{"formula": "BiBO3 (bismuth orthoborate)", "sg": "#9", "xc": "r²SCAN", "volume [Å³/atom]": 12.9, "experiment": "BiBO3 (P21/c): volume 13.07 Å³/atom (diffraction)"}
{"formula": "orthorhombic perovskite yttrium scandate", "xc": "HSE", "volume [Å³/atom]": 12.2}
{"formula": "1T-chromium ditelluride", "sg": "#164", "xc": "r²SCAN", "remark": "the magnetic order is undecided", "largest atomic moment [μB]": 2.99, "magnetisation [T]": 0.37, "size of the spin polarisation at Fermi level [%]": 28, "lead of parallel spins over the best other order [meV per magnetic atom]": 2, "experiment": "saturation moment per atom 0.7 μB (magnetisation)"}
{"formula": "Ra2SrMoO6", "sg": "#12", "xc": "GGA-PBEsol", "theoretical band gap [eV]": 2.20}
{"formula": "Gd2Mg3Ru", "sg": "#123", "case": "transition: Néel", "xc": "r2SCAN disordered spins, mean field", "mean-field Néel temperature from disordered spins [K]": 78}
{"formula": "La4Ni3Zn5", "sg": "Pm", "xc": "GGA-PBE", "theoretical band gap [eV]": 0.00}
{"formula": "tetragonal LiYO2", "sg": "I41/amd", "xc": "HSE", "theoretical least direct gap [eV]": 6.08}
{"formula": "KNi4Te2Se2", "sg": "#139", "xc": "r²SCAN", "energy of formation [eV/atom]": -0.43}